DFT results

Q: What does r2SCAN give for Cd3S2Se in P63mc (at 2 GPa)?
A: The a-axis lattice constant is 4.178 Å, the c is 20.43 Å, the crystallographic density D_x is 5.164 g/cc, the mean nearest-neighbor separation is 2.540 Å and the mean distance between the cadmium site and the 4 closest atoms is 2.558 Å.

Q: What does PBEsol give for anti-CdCl2-type yttrium hypocarbide (biaxially strained by -1.5% in the (10-10) plane)?
A: The mean atomic volume is 21.8 Å^3/atom.
In the lab, unstrained Y2C (R-3m) shows a volume of 22.71 Å³/atom (diffraction).

Q: What does WC give for Fe2 Sn2 Y1 in I4/mmm?
A: The electronic density of states near the Fermi level (within about 0.2 eV) is 0.556 states/eV per atom, the spin polarization ratio near the Fermi energy is -30.97 % and the maximum spin magnetic moment on a single atom is 2.627 μ_B.

Q: What does PBEsol+SOC give for Te5 Ti1 in Cmmm?
A: The total magnetic moment per atom is 0.15 μ_B/atom.

Task: estimate the r2SCAN-L result for Mn1 Na2 O4 Sn1 in P2/m (ferromagnetic configuration).
Answer: electronic density of states near the Fermi level (within about 0.4 eV) 0.143 states/eV per atom, spin polarization ratio near the Fermi energy 94.42 % and maximum spin magnetic moment on a single atom 4.490 μ_B

Task: estimate the PBEsol result for Sr2MnGe2OS6 in P-421m (spins ferromagnetic).
Answer: mean atomic volume 22.8 Å^3/atom
As measured, Sr2MnGe2OS6 (P-421m) has a volume of 23.42 Å³/atom (293 K, diffraction).

Q: What does r2SCAN give for yttrium selenide fluoride (YSeF) in P63/mmc?
A: The electron effective mass is 0.61 m0.

Task: estimate the MACE-MPA-0+D3(BJ) (machine-learned potential) result for C18H16N4O2 in P-1 (6 GPa) (remark: doubtful: it relaxed to a cell whose proportions differ from the given one's by over 8%).
Answer: mean atomic volume 7.8 Å^3/atom
When C18H16N4O2 (P-1) at ambient pressure is measured, the volume is 9.43 Å³/atom (293 K, diffraction).

Q: What does TASK give for B6As5Sb in Pm (-3% biaxial strain in the (100) plane)?
A: The directional harmonic mean hole mass ⟨1/m_h*⟩⁻¹ is 0.197 m0.

Task: estimate the PBEsol result for Hg1 Pb7 Se7 Te1 in P3m1.
Answer: heat of formation -0.32 eV/atom

Task: estimate the PBEsol result for KSmSe2 in R-3m (+2% uniaxial strain along [11-20]).
Answer: electronic density of states near the Fermi level (within about 0.2 eV) 2.258 states/eV per atom, average v_F 0.503 10⁵ m/s, spin polarization ratio near the Fermi energy 99.97 %, maximum spin magnetic moment on a single atom 5.207 μ_B, E_strained − E_unstrained 1.251 meV/atom and axial stress under uniaxial loading (tensile positive) 0.814 GPa

Q: What does LDA give for Pt2 Se5 Te3 V2 in P3m1 (ferromagnetic configuration)?
A: The electronic density of states near the Fermi level (within about 0.4 eV) is 0.573 states/eV per atom, the spin polarization ratio near the Fermi energy is 57.74 % and the maximum spin magnetic moment on a single atom is 1.342 μ_B.